Computed values

compound; symmetry; case; functional; remark; result; expt.
CaO2; C2/c; -; GGA-PBEsol; -; V/N 12.2 Å^3/atom; -
Ca2Rh3Mg; R-3m; -; GGA-PBEsol; doubtful: the average over energy may be far from the value at the Fermi level itself, and can even change the other way; DOS near EF (about ±0.4 eV) 0.922 states/eV per atom; -
IrTaZr2; P42/mmc; -; r²SCAN; -; E_form -0.47 eV atom⁻¹; -
Cu3F2Se; Immm; -; DFT-LDA; -; DOS near EF (about ±0.2 eV) 0.286 states/eV per atom; -
Au2SnZn; Fm-3m; -; HISS+SOC; -; "DOS near EF (about ±0.2 eV) 0.393 states/eV per atom; average Fermi velocity 11.16 10⁵ m/s"; -
B2IrLaRu; I-4m2; -; HSE; -; bulk modulus K 134 GPa; -
CsNaOsO4; I-4; -; r²SCAN; -; V/N 23.4 Å^3/atom; -
TlClBr2; P1; -; PET-MAD-S 1.6+D3(BJ) (machine-learned potential); -; E_form -0.85 eV atom⁻¹; -
CaO6PbSrZr; R3; -; r2SCAN+rVV10; -; V/N 13.9 Å^3/atom; -
I6InNa2Sb; R3; -; r²SCAN; -; "mean clamped-ion dielectric constant 5.581; n∞ (orientational average) 2.362"; -
AgAuPtY; F222; -; SG4; -; DOS near EF (about ±0.4 eV) 0.376 states/eV per atom; -
Mg2Cd3Se5; I-4m2; -; PET-OMAD-S (machine-learned potential); -; V/N 27.3 Å^3/atom; -
Ag2O5Se2Sr3Y2; I4/mmm; -; GGA-PBEsol; -; electron band mass 0.25 m₀; -
Ga3Al2N4P; R3m; +1% biaxial strain in the (10-10) plane, other dimensions held; GGA-PBEsol; -; lowest Γ-point phonon frequency excluding acoustic modes (imaginary reported as negative) 66.25 cm⁻¹; -
In3PdPt2Zn3Zr3; Imm2; -; HSE; -; V/N 17.9 Å^3/atom; -
C2CuRb; P42/mmc; -; AM05; -; E_form 0.36 eV atom⁻¹; -
Cd3Se2SnTe2; Fmm2; -; r²SCAN; -; V/N 27.0 Å^3/atom; -
I6SnSr2; C2/m; -1.5% (001) biaxial strain; rVV10; -; "strain energy 1.670 meV/atom; average in-plane stress (tensile positive) -0.407 GPa"; -
Ni3Sn4; C2/m; +1.2% shear strain between [010] and [100]; r²SCAN; without LO-TO splitting; maximum zone-center phonon frequency (no LO-TO splitting) 242 cm⁻¹; -
Ga2GeNi9; P-3m1; -; PET-OMat-S (machine-learned potential); -; V/N 11.4 Å^3/atom; -
Al4Nb3TaV4; Pmm2; -; r2SCAN+SOC; -; DOS near EF (about ±0.4 eV) 0.806 states/eV per atom; -
In4P2NSb; P3m1; -; HSE; without LO-TO splitting; maximum zone-center phonon frequency (no LO-TO splitting) 531 cm⁻¹; -
Co2CrTa2V; C2/m; -; PET-OMat-S (machine-learned potential); -; V/N 13.5 Å^3/atom; -
LaSeF; R-3m; on the lattice of LaSF; CAM-B3LYP; -; computed minimum vertical band gap 6.520 eV; unstrained LaSeF (P4/nmm): band gap 2.3 eV (powder, diffuse reflectance)